First-principles data

Compound & Space group & Case & Functional & Calculated min. direct gap [eV] & observed \\
\hline
CsLuS$_2$ & P6$_3$/mmc, no. 194 & - & HSE & 3.884 & - \\
orthorhombic SiSe2 & Ibam & +3% biaxial strain in the (100) plane & HSE06@PBE & 3.041 & - \\
Ge4S2SeTe & Pm & +1% biaxial strain in the (001) plane & r²SCAN & 0.936 & - \\
ordered Ga$_{0.5}$Al$_{0.5}$As & Cm, no. 8 & - & GGA-PBEsol & 1.100 & - \\
HfMoN$_2$O$_2$ & C2/m, no. 12 & - & HSE & 2.033 & - \\
SnGeSi$_8$C$_{10}$ & Pm, no. 6 & - & WC & 1.045 & - \\
GeHfO3 & Amm2 & at 9 GPa & LDA & 2.934 & - \\
hexagonal gallium telluride & - & - & HSE & 1.175 & GaTe (P63/mmc): smallest direct gap 1.45 eV (film, optical transmission) \\
KTaS$_3$ & R3m, no. 160 & pressure: 2 GPa & PBE0 & 2.989 & - \\
SnGe$_3$Si$_2$N$_8$ & Pm, no. 6 & shear strain of +4.5% between the [010] and [001] directions & PW91 & 2.000 & - \\
cubic perovskite CsCdF3 & Pm-3m & +2.4% shear strain between [001] and [110] & PBE+D4 & 4.147 & - \\
Y$_3$AlO$_6$ & Cm, no. 8 & pressure: 4 GPa & mBJ & 5.993 & - \\
SiO2 & Fd-3m & -1.2% uniaxial strain along [001] & PBE+D3(BJ) & 6.229 & unstrained SiO2 (P42/mnm): optical gap 8.75 eV (single crystal, 290 K, optical absorption threshold) \\
RbAgO & I4/mmm, no. 139 & -1.5% biaxial strain parallel to (001) & rSCAN & 1.940 & - \\
rhombohedral aluminium fluoride & - & pressure: 2 GPa & PBE0@PBE & 11.01 & AlF3 (R-3c) at ambient pressure: band gap 11.0 eV (approximate value) \\
MoSeTe & P6$_3$mc, no. 186 & - & HSE06@PBE & 1.769 & - \\
O1-nickel dioxide & - & +1.5% biaxial strain parallel to (0001) & r2SCAN+rVV10 & 1.370 & - \\
rhombohedral germanium telluride & - & -0.8% biaxial strain parallel to (0001) & HSE & 0.720 & - \\
Al4TeSe2S & P3 & +2% biaxial strain in the (0001) plane & HSE06@PBE & 1.818 & - \\
ordered Ga$_{0.5}$Al$_{0.5}$N & P3m1, no. 156 & - & GW (G0W0@PBE) & 4.064 & - \\
HfSiO$_4$ (hafnium silicate) & Cmmm, no. 65 & -2% biaxial strain parallel to (001) & WC & 1.888 & - \\
SnMgO2 & P4mm & at 4 GPa & LDA (VWN) & 1.589 & - \\
RbNaH$_2$O$_2$ & Pm, no. 6 & - & MS2 & 2.979 & - \\
alpha-bismuth triborate & C2, no. 5 & - & HSE & 5.607 & - \\